hybrid DFT (HSE06) predicts that monoclinic In₃Ga₃PAs₅ (Cm, monoclinic) has a calculated largest spacing between adjacent energy levels near the Fermi level of 0.819 eV and a calculated HOMO-LUMO gap of 0.819 eV.
HISS predicts that a sheet of SrHI has a calculated largest spacing between adjacent energy levels near the Fermi level of 5.420 eV and a calculated HOMO-LUMO gap of 5.420 eV.
hybrid DFT (HSE06) gives Si at the Sn position in chalcopyrite ZnSnSb₂ (substituted fraction x = 1/8) a calculated largest spacing between adjacent energy levels near the Fermi level of 0.518 eV and a calculated HOMO-LUMO gap of 0.518 eV. Experimentally, undoped ZnSnSb2 (I-42d) has a band gap of 0.4 eV.
optB86b-vdW gives Br at the O position in orthorhombic GeO (Pca2₁, orthorhombic) (substituted fraction x = 1/16) (remark: doubtful) a calculated largest spacing between adjacent energy levels near the Fermi level of 0.573 eV.
DFT-LDA gives Si at the Sn position in monoclinic SnPSe₃ (P2₁/c, monoclinic) (substituted fraction x = 1/8) a calculated largest spacing between adjacent energy levels near the Fermi level of 0.997 eV and a calculated HOMO-LUMO gap of 0.997 eV. Experimentally, undoped SnPSe3 (P21/c) has a band gap of 1.73 eV (single crystal).
revM06 predicts that Pb at the Ti position in ramsdellite TiO₂ (substituted fraction x = 1/8) has a calculated largest spacing between adjacent energy levels near the Fermi level of 5.769 eV and a calculated HOMO-LUMO gap of 5.769 eV. Measurements on undoped TiO2 (anatase, I41/amd) find a band gap of 3.29 eV.
DSH predicts that As at the Cu position in chalcopyrite CuBS₂ (10% As-doped) has a calculated largest spacing between adjacent energy levels near the Fermi level of 1.675 eV and a calculated HOMO-LUMO gap of 1.675 eV. Measurements on CuBS2 (I-42d) find an optical gap of 3.61 eV (at an unstated temperature, by diffuse reflectance, on a powder).
hybrid DFT (HSE06) gives S at the O position (6-fold site) in cubic Mg₆SnO₈ (Fm-3m, cubic) (12.5% S-doped) a calculated largest spacing between adjacent energy levels near the Fermi level of 4.530 eV and a calculated HOMO-LUMO gap of 4.530 eV.
hybrid DFT (HSE06) gives tetragonal NaMgSb (P4/nmm, tetragonal) a calculated largest spacing between adjacent energy levels near the Fermi level of 1.597 eV and a calculated HOMO-LUMO gap of 1.597 eV.
DD-RSH-CAM predicts that rhombohedral K₂BaMo₂O₈ (R-3m, rhombohedral) has a calculated largest spacing between adjacent energy levels near the Fermi level of 8.146 eV and a calculated HOMO-LUMO gap of 8.146 eV.
PBEsol0 predicts that a neutral Sr vacancy in Li2SrSe2 (P-3m1) (30-atom cell) has a calculated largest spacing between adjacent energy levels near the Fermi level of 3.512 eV and a calculated HOMO-LUMO gap of 0.000 eV.
DFT-LDA predicts that cubic Cu₃VSe₄ (P-43m, cubic) has a calculated largest spacing between adjacent energy levels near the Fermi level of 0.789 eV and a calculated HOMO-LUMO gap of 0.789 eV.